Ga5N4Sb (Imm2); HSE06 hybrid DFT; density of electronic states g(E) within roughly 0.2 eV on either side of the Fermi level: 0.088 states/eV per atom
Co3Sn2Ge2 (Immm); HLE17; density of electronic states g(E) within roughly 0.2 eV on either side of the Fermi level: 0.461 states/eV per atom; spin polarisation near the Fermi level: 10.95 %; largest on-site spin moment: 1.045 μ_B
CoPt3Al4 (R3), at 6 GPa; HSE06 hybrid DFT; density of electronic states g(E) within roughly 0.2 eV on either side of the Fermi level: 0.425 states/eV per atom
TaCo (Pm-3m); rev-vdW-DF2+SOC (remark: not the ground state); density of electronic states g(E) within roughly 0.2 eV on either side of the Fermi level: 1.103 states/eV per atom; largest on-site spin moment: 1.362 μ_B; magnitude of the largest atomic orbital magnetic moment: 0.110 μ_B
PtNi3Ge2 (P4mm); r2SCAN meta-GGA; density of electronic states g(E) within roughly 0.2 eV on either side of the Fermi level: 0.222 states/eV per atom; direction-averaged Drude plasma frequency: 3.283 eV; ab-plane unscreened plasma frequency: 3.452 eV; c-axis unscreened plasma energy: 2.918 eV; ρ × λ (directional average): 24.57 10⁻¹⁶ Ω m²; basal-plane resistivity scaling figure of merit (ρ0λ): 21.67 10⁻¹⁶ Ω m²
ScCoNiB2 (I-4m2); r2SCAN meta-GGA; density of electronic states g(E) within roughly 0.2 eV on either side of the Fermi level: 0.366 states/eV per atom; direction-averaged Drude plasma frequency: 5.265 eV; ab-plane unscreened plasma frequency: 4.529 eV; c-axis unscreened plasma energy: 6.490 eV; ρ × λ (directional average): 10.14 10⁻¹⁶ Ω m²; basal-plane resistivity scaling figure of merit (ρ0λ): 13.28 10⁻¹⁶ Ω m²
Ta4Nb3 (P6/mmm), -3.6% biaxial strain in the (0001) plane, other dimensions held; AM05; density of electronic states g(E) within roughly 0.2 eV on either side of the Fermi level: 0.793 states/eV per atom; elastic strain energy: 73.76 meV atom⁻¹; half-trace of the in-plane stress tensor (compression negative): -20.05 GPa
In (R-3m); r2SCAN meta-GGA; density of electronic states g(E) within roughly 0.2 eV on either side of the Fermi level: 0.505 states/eV per atom; direction-averaged Drude plasma frequency: 9.932 eV; ab-plane unscreened plasma frequency: 9.711 eV; c-axis unscreened plasma energy: 10.36 eV; ρ × λ (directional average): 7.625 10⁻¹⁶ Ω m²; basal-plane resistivity scaling figure of merit (ρ0λ): 7.885 10⁻¹⁶ Ω m² [experiment: In (I4/mmm): plasma energy 10.9 eV (unrestricted Drude plus two-Lorentz fit)]